crystal & symmetry & case & method & result & measured \\
\hline
BaAl4 & I4/mmm, No. 139 & uniaxially strained by +0.75% along [001] & r2SCAN meta-GGA & lattice parameter a 4.550 Å; c 11.42 Å; mass density 3.446 g/cm³; mean distance to the closest neighbouring atom 2.875 Å; distance from barium to the closest atom in its first coordination shell 3.494 Å; distance from barium to the furthest atom in its first coordination sphere 3.650 Å & unstrained BaAl4 (I4/mmm): density = 3.54 g/cm³ (X-ray density); unstrained BaAl4 (body-centred tetragonal BaAl4 type, I4/mmm): a = 4.566, c = 11.278 Å \\
KHS & P21/m & - & DFT (PBEsol) & lattice parameter a 4.272 Å; unit-cell edge length b 4.868 Å; c 6.493 Å; mass density 1.811 g/cm³; mean distance to the closest neighbouring atom 1.875 Å; β (conventional cell) 101.5 ° & a = 4.306, b = 4.91, c = 6.538 Å (4 K, neutron powder diffraction, on the paper's own axes); KHS (B22, R-3m): density = 1.71 g/cm³ \\
TaMo & R-3m, No. 166 & external pressure of 6 GPa & DFT (PBEsol) & lattice parameter a 3.036 Å; c 12.36 Å; mass density 13.98 g/cm³; mean distance to the closest neighbouring atom 2.705 Å; average nearest-neighbor distance at the 12-coordinate Ta site 2.871 Å & - \\
AlBNP & P-6m2, No. 187 & external pressure of 1 GPa & PBE+D3(BJ) & lattice parameter a 3.155 Å; c 6.685 Å; mass density 2.386 g/cm³; mean distance to the closest neighbouring atom 1.821 Å; distance from aluminum to the closest atom in its first coordination shell 1.821 Å; distance from aluminum to the furthest atom in its first coordination sphere 1.821 Å & - \\
CaLaSn6 & P4/mmm & +1% biaxial strain in the (110) plane & DFT (PBEsol) & lattice parameter a 4.725 Å; c 9.488 Å; mass density 6.986 g/cm³; mean distance to the closest neighbouring atom 3.315 Å; distance from calcium to the closest atom in its first coordination shell 3.315 Å; distance from calcium to the furthest atom in its first coordination sphere 3.368 Å & - \\
EuCdO2 & P6322, No. 182 & - & PBE+U & lattice parameter a 6.421 Å; c 12.56 Å & - \\
Li2ScInI6 & Fm-3m & - & DFT (PBE) & lattice parameter a 12.29 Å; mass density 3.343 g/cm³; mean distance to the closest neighbouring atom 3.215 Å & - \\
Ga5Al5C6N2 & P3m1 & - & DFT (PBEsol) & lattice parameter a 3.305 Å; c 22.25 Å; mass density 4.604 g/cm³; mean distance to the closest neighbouring atom 1.946 Å & - \\
beta1-V2H & - & (001) biaxial strain, ε = -1.5% & DFT (PBE) & lattice parameter a 4.376 Å; unit-cell edge length b 2.912 Å; c 4.534 Å; mass density 5.961 g/cm³; mean distance to the closest neighbouring atom 1.799 Å; distance from hydrogen to the closest atom in its first coordination shell 1.799 Å & V2H (C2/m): a = 4.457, b = 3.002, c = 4.476 Å (powder, 300 K, on the paper's own axes) \\
Zr2MoN3 & P-3m1, No. 164 & (0001) biaxial strain, ε = -1% & DFT (PBEsol) & lattice parameter a 3.149 Å; c 7.698 Å; mass density 8.049 g/cm³; mean distance to the closest neighbouring atom 2.213 Å; distance from molybdenum to the closest atom in its first coordination shell 2.182 Å; distance from molybdenum to the furthest atom in its first coordination sphere 2.182 Å & - \\
Al2NP & P3m1, No. 156 & (11-20) biaxial strain, ε = -2% & DFT (PBE) & lattice parameter a 3.448 Å; c 5.676 Å; mass density 2.763 g/cm³; mean distance to the closest neighbouring atom 2.012 Å; distance from aluminum to the closest atom in its first coordination shell 1.888 Å; distance from aluminum to the furthest atom in its first coordination sphere 2.074 Å & - \\
HfZr2NbO8 & Pmm2, No. 25 & - & DFT (PBEsol) & lattice parameter a 3.564 Å; unit-cell edge length b 3.564 Å; c 10.21 Å; mass density 7.446 g/cm³; mean distance to the closest neighbouring atom 2.062 Å & - \\
CdMgS2 & R3m, No. 160 & (0001) biaxial strain, ε = +1% & DFT (PBE) & lattice parameter a 4.156 Å; c 19.95 Å; mass density 3.353 g/cm³; mean distance to the closest neighbouring atom 2.499 Å; distance from cadmium to the closest atom in its first coordination shell 2.561 Å; distance from cadmium to the furthest atom in its first coordination sphere 2.571 Å & - \\
VReS4 & P-6m2, No. 187 & external pressure of 6 GPa & r2SCAN+rVV10 & lattice parameter a 3.113 Å; c 11.24 Å; mass density 6.434 g/cm³; mean distance to the closest neighbouring atom 2.347 Å; average nearest-neighbor distance at the 6-coordinate V site 2.315 Å & - \\
LaNiSnH2 & P63/mmc & +3% uniaxial strain along [0001] & DFT (PBE) & lattice parameter a 4.416 Å; c 8.993 Å; mass density 6.960 g/cm³; mean distance to the closest neighbouring atom 1.997 Å; distance from hydrogen to the closest atom in its first coordination shell 1.603 Å; distance from hydrogen to the furthest atom in its first coordination sphere 1.603 Å & - \\
YBiCr2O6 & R3, No. 146 & (0001) biaxial strain, ε = +1.2% & DFT (PBE) & lattice parameter a 5.593 Å; c 14.12 Å; mass density 6.483 g/cm³; mean distance to the closest neighbouring atom 2.089 Å; distance from chromium to the closest atom in its first coordination shell 2.031 Å; distance from chromium to the furthest atom in its first coordination sphere 2.106 Å & - \\
Hf2ZrTiO8 & P-42m, No. 111 & (001) biaxial strain, ε = -0.5% & DFT-LDA & lattice parameter a 4.961 Å; c 5.017 Å; mass density 8.394 g/cm³; mean distance to the closest neighbouring atom 1.972 Å; distance from titanium to the closest atom in its first coordination shell 1.850 Å; distance from titanium to the furthest atom in its first coordination sphere 1.850 Å & - \\
Na2BiSbO6 & R3, No. 146 & (0001) biaxial strain, ε = +0.5% & r2SCAN meta-GGA & lattice parameter a 5.485 Å; c 15.76 Å; mass density 5.734 g/cm³; mean distance to the closest neighbouring atom 2.082 Å; distance from bismuth to the closest atom in its first coordination shell 2.105 Å; distance from bismuth to the furthest atom in its first coordination sphere 2.148 Å & - \\
SrInGe & Pnma, No. 62 & uniaxially strained by +3% along [100] & DFT (PBEsol) & lattice parameter a 7.734 Å; unit-cell edge length b 4.433 Å; c 9.325 Å; mass density 5.714 g/cm³; mean distance to the closest neighbouring atom 2.957 Å; distance from strontium to the closest atom in its first coordination shell 3.263 Å & - \\
AgIn & P4/mmm, No. 123 & (001) biaxial strain, ε = +3.6% & DFT-LDA & lattice parameter a 3.149 Å; c 3.948 Å; mass density 9.443 g/cm³; mean distance to the closest neighbouring atom 2.976 Å; distance from indium to the closest atom in its first coordination shell 2.976 Å; distance from indium to the furthest atom in its first coordination sphere 3.149 Å & - \\
V2W3 & C2/m, No. 12 & uniaxially strained by +2.4% along [001] & DFT (PBEsol) & lattice parameter a 12.49 Å; unit-cell edge length b 4.307 Å; c 2.765 Å; mass density 14.74 g/cm³; mean distance to the closest neighbouring atom 2.595 Å; distance from vanadium to the closest atom in its first coordination shell 2.581 Å & - \\
Mg6ZnS7 & R-3m, No. 166 & uniaxially strained by +1% along [0001] & DFT (PBEsol) & lattice parameter a 3.639 Å; c 63.09 Å; mass density 2.999 g/cm³; mean distance to the closest neighbouring atom 2.577 Å; distance from zinc to the closest atom in its first coordination shell 2.537 Å; distance from zinc to the furthest atom in its first coordination sphere 2.537 Å & - \\
CsCuO2 & Cmcm & - & DFT (PBEsol) & lattice parameter a 5.260 Å; unit-cell edge length b 11.99 Å; c 5.451 Å; mass density 4.415 g/cm³; mean distance to the closest neighbouring atom 2.097 Å & a = 5.22, b = 12.19, c = 5.43 Å (diffraction, on the paper's own axes) \\
Nb6CP5 & P2/m, No. 10 & - & DFT (PBEsol) & lattice parameter a 6.108 Å; unit-cell edge length b 3.409 Å; c 8.726 Å; mass density 6.622 g/cm³; mean distance to the closest neighbouring atom 2.369 Å; β (conventional cell) 90.89 ° & - \\